Simulation summary

Crystal	Space group	Functional	Remark	Bulk elastic modulus [GPa]	measured
Y3TiO6	No. 189	MACE-MPA-0 (machine-learned potential)	-	87	-
Al3InO6	R3	SevenNet-l3i5 (machine-learned potential)	-	202	-
rock-salt YSb	Fm-3m	PBEsol	-	66	bulk modulus 66 GPa (NaCl type)
Sc2In3GaN6	No. 8	PET-OMat-S (machine-learned potential)	-	158	-
face-centered cubic Rh	-	GFN1-xTB (tight binding)	-	193	bulk modulus 270.4 GPa (300 K)
AuNaTe4	P2/c	MACE-MPA-0 (machine-learned potential)	doubtful: it relaxed to a cell whose proportions differ from the given one's by over 8%	21	-
AuCu3-type LaPb3	-	PBE+D3	-	50	-
Ca2VPtO6	C2/m	PET-OMat-S (machine-learned potential)	-	152	-
CaGa5	No. 216	MACE-MPA-0 (machine-learned potential)	-	41	-
Cu2ScGaO4	No. 164	PBE	-	138	-
NbN	No. 109	PBEsol	-	339	NbN (hexagonal epsilon-NbN, P63/mmc): bulk modulus 373.3 GPa (ceramic, 300 K, ultrasonic interferometry)
wurtzite ZnS	P63mc	Stillinger-Weber (force field)	-	80	bulk modulus 76 GPa (single crystal)